First-principles data

At the LDA level, monoclinic Ga2AlSbAs2 (space group Cm) (-2% (001) biaxial strain) shows a cell volume per atom of 23.4 A^3/atom. At the PET-OMat-S (machine-learned potential) level, monoclinic PtGeSb2TeSe4 (space group Cm) shows a lowest Γ-point phonon frequency excluding acoustic modes (imaginary reported as negative) of -72.46 cm⁻¹. According to SevenNet-0 (machine-learned potential), tetragonal NaLaHf2O6 (space group I-42m) ((110) biaxial strain, ε∥ = +2%, ε⊥ = 0) has a total energy per atom referenced to zero strain of 12.84 meV atom⁻¹ and an average in-plane stress (tensile positive) of 7.314 GPa. According to MACE-MPA-0 (machine-learned potential), Nb2AsP (space group Pc) (+3% biaxial strain in the (001) plane) has a cell volume per atom of 17.0 A^3/atom. According to PET-MAD-S 1.6 (machine-learned potential), hexagonal NbC (space group P6_3/mmc) has a cell volume per atom of 11.9 A^3/atom. In the lab, NbC (Fm-3m) shows a volume of 11.16 Å³/atom (diffraction). According to PET-OMAD-S (machine-learned potential), tetragonal YPt2Ga2 (space group I4/mmm) (-3% (110) biaxial strain) has a cell volume per atom of 17.6 A^3/atom. At the r2SCAN level, orthorhombic TaTi2Al6 (space group C222) (at 20 gigapascals) (remark: doubtful: the average over energy may be far from the value at the Fermi level itself, and can even change the other way) shows a N(E) within ~0.2 eV of EF of 0.955 states/eV per atom. At the r2SCAN level, monoclinic Mg2Zn3O5 (space group Cm) (-1.5% (001) biaxial strain) shows an a of 10.51 Å, a unit cell dimension b of 3.184 Å, a c-axis length of 7.917 Å, a calculated density of 4.608 g/cm^3, a nearest-neighbor distance averaged over all atoms of 1.959 Å and a minimum first-shell coordination distance d_min of Mg of 1.950 Å. At the PBEsol level, lacunar spinel V4GaS8 (space group F-43m) shows a ΔEf of -0.99 eV/atom. According to PBEsol, hexagonal InCuGa2O4 (space group P-6m2) (under +2.25% shear between [0001] and [11-20]) has a theoretical Eg of 0.00 eV. According to HSE06, an isolated sheet of SnS (uniaxial Δa/a0 = +0.8%, with a the shortest lattice vector) has a theoretical Eg of 1.88 eV. At the PET-OMAD-S (machine-learned potential) level, rhombohedral Ta2SSe3 (space group R3m) (remark: doubtful: it includes the strain energy of another functional's geometry) shows a ΔEf of -0.91 eV/atom.